How well do first-principles methods describe C5H9NO6P2S (P-1)?

Volume: measured: 9.87 Å³/atom (193 K, diffraction) | calculated: r2SCAN+rVV10 9.56 Å³/atom